First-principles data

GeSi3 in P-4m2; LAK; volume 21 Å³ per atom
Cs2Ni3P2Br2 in Fmm2, orthorhombic, pressurized to 2 GPa; DFT (PBEsol); volume 24 Å³ per atom
Ga6AlAs7 in R3m, +3% uniaxial strain along [1-100]; GFN1-xTB (tight binding); volume 24 Å³ per atom
Sr2TiSnO6 in P4/mmm, tetragonal; DFT (PBE); volume 13 Å³ per atom
SnGe2Si in Cm, monoclinic, Cm configuration, 50% heteroatomic pairs; DFT (PBE); volume 26 Å³ per atom
In4AsN3 in P-43m; DFT (PBE); volume 19 Å³ per atom
monoclinic barium bismuthate in C2/m, monoclinic, (100) biaxial strain, ε = +3%; r2SCAN+D4; volume 17 Å³ per atom [expt.: unstrained BaBiO3 (C2/m): volume 16.42 Å³/atom (diffraction)]
CSi2 in P-3m1, trigonal, uniaxial strain ε = +0.75% along [11-20]; Tersoff (force field); volume 13 Å³ per atom
ScInAl2N4 in P3m1, trigonal, (10-10) biaxial strain, ε = -2%; CHGNet 0.3.0 (machine-learned potential); volume 13 Å³ per atom
BaHfCr2O7 in Imma, orthorhombic; PET-OMat-S (machine-learned potential); volume 13 Å³ per atom
ThGeTe in I4/mmm, tetragonal; r2SCAN meta-GGA; volume 27 Å³ per atom
Zr2Mo2Si3Ge in Pm, monoclinic; DFT (PBE); volume 17 Å³ per atom
bismuth niobate in Cmmm, orthorhombic; r2SCAN meta-GGA; volume 14 Å³ per atom [expt.: BiNbO4 (P-1): volume 13.55 Å³/atom (diffraction)]
skutterudite cobalt triantimonide; DFT (PBE); volume 24 Å³ per atom [expt.: volume 23.05 Å³/atom (diffraction)]
SrMgI4 in R-3m, rhombohedral; PET-MAD-S 1.6 (machine-learned potential); volume 39 Å³ per atom
GeSi7 in Amm2, orthorhombic, (100) biaxial strain, ε = -1%; DFT-LDA; volume 20 Å³ per atom
niobium phosphide in I41md, tetragonal, (001) biaxial strain, ε = +0.5%; DFT (PBEsol); volume 16 Å³ per atom
Nb6AlBi in Pm-3; DFT (PBEsol); volume 18 Å³ per atom
Pb6Zn2S3Se5 in Pm, monoclinic; r2SCAN meta-GGA; volume 27 Å³ per atom
NbW in Pm-3m, cubic; DFT (PBE); volume 17 Å³ per atom
MgInAlO4 in R3m, at 6 GPa; DFT (PBE); volume 11 Å³ per atom
GeSiO4 in Imm2, orthorhombic, pressurized to 2.5 GPa; r2SCAN meta-GGA; volume 18 Å³ per atom
InAl2N3 in P3m1, trigonal; r2SCAN meta-GGA; volume 12 Å³ per atom
lanthanum lutetium oxide in P3m1, trigonal, uniaxial strain ε = -0.8% along [0001]; PBE+D3(BJ); volume 15 Å³ per atom